1. ZnTe [P6₄22]: GGA-PBE E_f -0.3 eV/atom [lab value: ZnTe (F-43m): formation enthalpy = -28.1 kcal/mol (298 K)]
2. InY₂N₃ [I4/mmm]: PET-OMAD-S (machine-learned potential) E_f -1.2 eV/atom
3. NiTi₇Si₈ [Pm]: GGA-PBEsol E_f -0.7 eV/atom
4. BiVC2 [P63mc]: PBE+D3(BJ) E_f 0.9 eV/atom
5. Ge₇C [P3m1]: PET-OMAD-S (machine-learned potential) E_f 0.3 eV/atom
6. Na₃InO₂ [Pmmm]: r²SCAN+D4 E_f -1.0 eV/atom
7. Al₃InP₂Sb₂ [Pm]: r²SCAN+D3(BJ) (remark: doubtful: it includes the strain energy of another functional's geometry) E_f -0.3 eV/atom
8. SnNa₄O₃ [Cc]: LDA E_f -1.5 eV/atom
9. InCuPd [P3m1]: LDA (remark: doubtful: it includes the strain energy of another functional's geometry) E_f -0.2 eV/atom
10. Ni₃Co₂Mn [C2/m]: MACE-MPA-0 (machine-learned potential) E_f 0.0 eV/atom
11. Ag3Ga4 [Amm2]: MS2 (remark: doubtful: it includes the strain energy of another functional's geometry) E_f 0.0 eV/atom
12. AlNi [Amm2], starting from the Amm2 structure: GGA-PBE E_f -0.5 eV/atom [lab value: AlNi (Pm-3m): formation enthalpy = -132.6 kJ/mol (solution calorimetry)]
13. Re₂Se₃Te [P3m1]: r²SCAN+rVV10 (remark: doubtful: it includes the strain energy of another functional's geometry) E_f 0.0 eV/atom
14. Nb2S2SeTe [P3m1]: rev-vdW-DF2 E_f -0.9 eV/atom
15. NiZrSi₂ [Pmn2₁]: GGA-PBE (remark: doubtful: it includes the strain energy of another functional's geometry) E_f -0.6 eV/atom
16. Ti3PtSi4 [Pm]: GGA-PBEsol E_f -0.7 eV/atom
17. PtTaTe₄ [P2/m]: PBE+D3(BJ) E_f -0.2 eV/atom
18. Al₂NP [R3m]: PBEsol+D3(BJ) (remark: doubtful: it includes the strain energy of another functional's geometry) E_f -0.7 eV/atom
19. Ti₂HfPb₃S₉ [Cmmm]: GGA-PBE (remark: doubtful: it includes the strain energy of another functional's geometry) E_f -0.9 eV/atom
20. Ti₃HfO₈ [Cm]: r²SCAN (remark: doubtful: it includes the strain energy of another functional's geometry) E_f -3.5 eV/atom
21. PtTiSSe₃ [P3m1]: GGA-PBE (remark: doubtful: it includes the strain energy of another functional's geometry) E_f -0.8 eV/atom
22. WNbTaC₃ [P3m1]: r²SCAN E_f -0.4 eV/atom
23. Mg₂SbBr [R3m]: LDA E_f -0.7 eV/atom
24. ScGe2SbS5 [P3m1]: GGA-PBE (remark: doubtful: it includes the strain energy of another functional's geometry) E_f -0.7 eV/atom
25. Al₂AsSb [P4̄m2]: GGA-PBEsol E_f -0.2 eV/atom
26. Hf3Nb3C4 [P3m1]: GGA-PBE (remark: doubtful: it includes the strain energy of another functional's geometry) E_f -0.6 eV/atom
27. TiSiC₂ [P3m1], ordering with P3m1 symmetry, 12% of pairs unlike: GGA-PBE E_f -0.2 eV/atom
28. Ga4PSb3 [Pmm2]: r²SCAN E_f -0.3 eV/atom
29. Ge₂HfTiO₆ [Amm2]: PW91 E_f -2.3 eV/atom
30. HfSi₄C₃Ge₂ [R3m]: LDA (remark: doubtful: it includes the strain energy of another functional's geometry) E_f 0.0 eV/atom
31. AlNiLa₂O₆ [R3̄]: rSCAN (remark: doubtful: it includes the strain energy of another functional's geometry) E_f -3.1 eV/atom
32. WTi3O8 [C222]: GGA-PBEsol E_f -2.8 eV/atom